With r²SCAN+SOC, we obtain for AuCu3-type ScIn3 a V/N of 22.7 Å3/atom. Measurements on it find a volume of 22.18 Å³/atom (diffraction). Calculations on rhombohedral CdSnAs2 (R-3m) with PBEsol yield a V/N of 22.3 Å3/atom. Calculations on tetragonal Pb2ZrTiO6 (P4/mmm) (at a pressure of 5 GPa) with PBEsol yield a V/N of 12.8 Å3/atom. With Stillinger-Weber (force field), we obtain for Zn3SSeTe (Imm2) a V/N of 23.8 Å3/atom. With r2SCAN, we obtain for tetragonal SiS2 (biaxial ε∥ = +0.8%, (001) plane) a V/N of 22.5 Å3/atom. Measurements on unstrained SiS2 (I-42d) find a volume of 21.34 Å³/atom (diffraction). With PBEsol, we obtain for rhombohedral BiFeO3 (R3m) a V/N of 11.8 Å3/atom. Experimentally, BiFeO3 (R3c) has a volume of 12.36 Å³/atom (296 K, diffraction). With PET-MAD-S 1.6 (machine-learned potential), we obtain for tetragonal Ba2CaMoO6 (I4/m) a V/N of 14.7 Å3/atom. As measured, Ba2CaMoO6 (Fm-3m) has a volume of 14.71 Å³/atom (diffraction). With PBE+D3(BJ), we obtain for cinnabar (HgS) (P3221) (-0.75% biaxial strain in the (10-10) plane) a V/N of 23.6 Å3/atom. In experiments on unstrained HgS (P3221), the volume is 23.55 Å³/atom (diffraction). Calculations on tetragonal BaPbZrNbO6 (P42/mmc) with MACE-MPA-0 (machine-learned potential) yield a V/N of 14.7 Å3/atom. With SCAN, we obtain for orthorhombic Ag2PbPBr (Cmmm) a V/N of 24.9 Å3/atom. Calculations on PdTi3Ge2Si2 (Pm) with PBEsol yield a V/N of 15.6 Å3/atom. With r²SCAN+rVV10, we obtain for 1T-SnSe2 (P-3m1) (+3% biaxial strain in the (0001) plane) a V/N of 27.1 Å3/atom. Measurements on unstrained SnSe2 (P-3m1) find a volume of 25.74 Å³/atom (diffraction). With PBEsol, we obtain for monoclinic VTi2ZrN4 (P2/m) (biaxial ε∥ = +1%, (010) plane) a V/N of 9.9 Å3/atom. With r2SCAN, we obtain for orthorhombic Lu3NbO7 (Cmmm) a V/N of 13.0 Å3/atom. Calculations on trigonal CdHgZnS3 (P3m1) with PBE yield a V/N of 24.3 Å3/atom. With PBE+D3(BJ), we obtain for AsVSe4 (P-6m2) a V/N of 20.9 Å3/atom. With PET-OMat-S (machine-learned potential), we obtain for Na2Be3S4 (P-6m2) a V/N of 20.4 Å3/atom. Calculations on trigonal MoWSSe3 (P3m1) (+1.5% axial strain in the [0001] direction) with rev-vdW-DF2 yield a V/N of 20.1 Å3/atom. With PBEsol, we obtain for orthorhombic Ga2AlN3 (Cmc21) (biaxial ε∥ = -1.6%, (001) plane) a V/N of 10.8 Å3/atom. Calculations on trigonal HfZrMoN3 (P3m1) with LDA yield a V/N of 10.7 Å3/atom. Calculations on orthorhombic In (Cmce) with r²SCAN+rVV10 yield a V/N of 28.4 Å3/atom. Experimentally, In (I4/mmm) has a volume of 26.02 Å³/atom (diffraction). With MACE-MPA-0+D3(BJ) (machine-learned potential), we obtain for CdCl2-type NiCl2 (R-3m) (-4.5% biaxial strain in the (0001) plane) a V/N of 19.4 Å3/atom. As measured, unstrained NiCl2 (R-3m) has a volume of 20.31 Å³/atom (diffraction). With SevenNet-0 (machine-learned potential), we obtain for Au2Pb (Fd-3m) (+3.6% biaxial strain in the (110) plane) a V/N of 22.9 Å3/atom. Experimentally, unstrained Au2Pb (Fd-3m) has a volume of 20.75 Å³/atom (diffraction). With SCAN, we obtain for orthorhombic MgCd2Se3 (Imm2) a V/N of 27.7 Å3/atom. With LDA, we obtain for orthorhombic WAg (Cmmm) a V/N of 15.6 Å3/atom. Calculations on HfZrWC (P-6m2) with PBEsol yield a V/N of 16.0 Å3/atom. Calculations on rhombohedral InGaO3 (R32) with PBE yield a V/N of 11.6 Å3/atom. Measurements on InGaO3 (P63/mmc) find a volume of 11.42 Å³/atom (diffraction). With vdW-DF-cx, we obtain for rock-salt ZrN (Fm-3m) a V/N of 11.9 Å3/atom. As measured, ZrN (Fm-3m) has a volume of 11.99 Å³/atom (diffraction). Calculations on orthorhombic BaCl2 (Pnma) (biaxial ε∥ = -2.25%, (100) plane) with PBEsol yield a V/N of 27.6 Å3/atom. Measurements on unstrained BaCl2 (Pnma) find a volume of 29.24 Å³/atom (diffraction). Calculations on hexagonal TiMoN2 (P-6m2) with PET-MAD-S 1.6 (machine-learned potential) yield a V/N of 9.8 Å3/atom. Calculations on Mg7ZnO8 (P2/m) (at 4.5 GPa) with PBE yield a V/N of 9.4 Å3/atom. Calculations on trigonal Cr2MnP3 (P-3m1) with PBEsol yield a V/N of 11.9 Å3/atom.